According to HSE06, Ga15Sn8IrO32 in P1 has a calculated band gap of 2.1 eV. At the r²SCAN level, Sr2H3I in P-3m1 shows a calculated band gap of 2.6 eV. Experimentally, Ag2CdGeS4 (orthorhombic) has a band gap of 2.32 eV. At the HSE06 level, wurtz-stannite Ag2CdGeS4 shows a calculated band gap of 1.8 eV. According to G0W0 with spin-orbit coupling, Mg3In2Se6 in R-3m has a calculated band gap of 1.9 eV. As measured, MgGeP2 (sphalerite, F-43m) has a band gap of 2.0 eV. According to evGW0, MgGeP2 in I-42d has a calculated band gap of 2.4 eV. At the HSE06 level, LaPrCr2O6 in Pmc21 (remark: 4f levels left out) shows a calculated band gap of 4.4 eV. According to HSE06, TlAuCl4 in C2/c has a calculated band gap of 2.5 eV. In the lab, V3AsN (Cmcm) shows a band gap of 0 eV (filled Re3B type, a metal, no gap). At the HSE06 level, V3AsN in Cmcm shows a calculated band gap of 0.0 eV. Experimentally, Cu2GeSe3 (Cc) has a band gap of 0.81 eV (300 K, optical absorption edge). At the HSE06 level, Cu2GeSe3 in Cc shows a calculated band gap of 0.6 eV. At the r2SCAN+U level, MgZnFe2Ti2(PO4)6 in R3 shows a calculated band gap of 3.0 eV. According to HSE06, TbCoO3 in Pnma (remark: 4f levels left out) has a calculated band gap of 3.1 eV. At the HSE06 level, calcite-type GaBO3 in R-3c shows a calculated band gap of 6.3 eV. At the HSE06 level, BaSrTa2O7 in Immm shows a calculated band gap of 3.8 eV. At the HSE06 level, Mg2PbSnP4 in I-4 shows a calculated band gap of 1.5 eV. At the HSE06 level, BaUSi2O8 in Cmcm shows a calculated band gap of 4.6 eV. At the DD-RSH-CAM level, Ca2SiB2O7 in P-421m shows a calculated band gap of 9.8 eV.